Compound  Symmetry  System  Method  Remark  Highest Γ-point phonon frequency [cm-1]  lab value
ZrTiPt2Si2  P-4m2  -  DFT (PBEsol)  without LO-TO splitting  352  -
InGeCrF6  P3, no. 143  -  rVV10  without LO-TO splitting  533  -
In4P3Sb  Amm2, no. 38  -  DFT (PBEsol)  without LO-TO splitting  305  -
BaIn2Ga2  I4/mmm  at 6 GPa  DFT (PBEsol)  without LO-TO splitting  254  -
KRhSe2  R3m, no. 160  -  r2SCAN meta-GGA  without LO-TO splitting  229  -
TiNiCuSi2  I-4m2, no. 119  -  HSE06 hybrid DFT  without LO-TO splitting  574  -
In3P2Sb  Imm2, no. 44  -  DFT (PBEsol)  without LO-TO splitting  316  In3P2Sb (alloy, F-43m): highest zone-centre phonon = 295 cm⁻¹ (film, room-temperature Raman scattering)
MgHfO3 (magnesium hafnate)  C2/m, no. 12  -  r2SCAN meta-GGA  without LO-TO splitting  727  -
Cu2HgSnS4  I-42m, no. 121  -2.4% axial strain in the [100] direction  r2SCAN meta-GGA  without LO-TO splitting  345  -
Fe2Pt  Fd-3m, no. 227  -  DFT (PBEsol)  without LO-TO splitting  338  -
LaAuZnP2  P3m1, no. 156  -  DFT (PBEsol)  without LO-TO splitting  282  -
delafossite ScCuO2  R-3m, no. 166  (11-20) plane strained biaxially by +1%  r2SCAN meta-GGA  without LO-TO splitting  682  -